Calculated properties

DFT (LDA) gives ScNiAs (F-43m, cubic) a reciprocal of the direction-averaged inverse hole effective mass of 0.320 m0, a G_VRH of 79.87 GPa, a VRH-averaged elastic modulus E of 201.5 GPa, an elastic constant C11 of 240.4 GPa and an elastic constant C12 of 90.70 GPa. rev-vdW-DF2 predicts that simple cubic Sn has a V/N of 29 Å³/atom. As measured, Sn (I41/amd) has a volume of 27.05 Å³/atom (diffraction). LAK gives Sr2HfSnO6 (C2/m, monoclinic) (remark: doubtful: it includes the strain energy of another functional's geometry) an enthalpy of formation of -3.2 eV/atom. CHGNet 0.3.0 (machine-learned potential) predicts that TiFe3O6 (R3, rhombohedral) has a V/N of 11 Å³/atom.